First-principles data

Within PET-OMat-S (machine-learned potential), a (110)-oriented tetragonal Ti2ZrCN2 surface [I4mm, no. 107] (4.4 Å film) is found to have a specific surface energy of 1.3 J m-2.
Within HSE06, an ultrathin sheet of SnGeSe2 (remark: doubtful) is found to have an ionization potential (IP) of 4.8 eV.
Experiment gives bulk MgTe (β, wurtzite, P63mc) a band gap of 3.49 eV (direct). Within HSE06@PBE, a (10-10)-oriented wurtzite magnesium telluride surface [P63mc, no. 186] (7.9 Å film) is found to have a calculated band gap E_g of 3.3 eV.
Within r2SCAN+D3(BJ), a (11-20)-oriented trigonal GaAlN2 surface [P3m1, no. 156] (6.3 Å film) is found to have a calculated E_g^dir of 2.640 eV.
As measured, SnSSe (alloy, P-3m1) has a band gap of 1.59 eV (nanostructure, diffuse reflectance). A neutral sulfur vacancy (VS) (site 2 of 2) in trigonal SnSSe [P3m1, no. 156] (24-atom cell) was studied in r2SCAN0, where its calculated widest DOS gap near the Fermi level E_F equals 1.745 eV and its calculated ε(lowest unoccupied) − ε(highest occupied) equals 1.745 eV.
Chlorine replacing oxygen (ClO) (site 3 of 3) in orthorhombic tantalum(V) oxide [Cmmm, no. 65] (1 in 20) was studied in r2SCAN, where its ΔE_sub equals 3.7 eV.
Gallium replacing iron (GaFe) in cubic Co2FeAl [Fm-3m, no. 225] (1 in 8) was studied in PBEsol, where its density of states within about 0.4 eV of the Fermi energy equals 0.450 states/eV per atom, its net magnetic moment of the simulation cell (spin only) equals 34.87 Bohr magnetons and its largest atomic spin magnetic moment equals 2.707 Bohr magnetons.
Within HSE03, a (100)-oriented tetragonal Hg2MgS2Se surface [I-4m2, no. 119] (4.2 Å film) is found to have a calculated E_g^dir of 2.160 eV.
a (11-20)-oriented NiAs-type chromium monoantimonide surface (5.9 Å film) was studied in LDA, where its magnetization M equals 1.5 μ_B/atom.
Within HSE06, an ultrathin sheet of trigonal HfSSe [P3m1, no. 156] (2 layers) (remark: doubtful) is found to have a CBM depth below vacuum of 4.8 eV.
a (11-20)-oriented rhombohedral GaAlSb2 surface [R3m, no. 160] (4.4 Å film) was studied in HSE06, where its ionization potential (IP) equals 5.4 eV.
Within PBEsol, the (100) surface of D023 HfAl3 [I4/mmm] (10.0 Å film) (remark: doubtful: it includes the strain energy of another functional's geometry) is found to have a specific surface energy of 1.9 J m-2.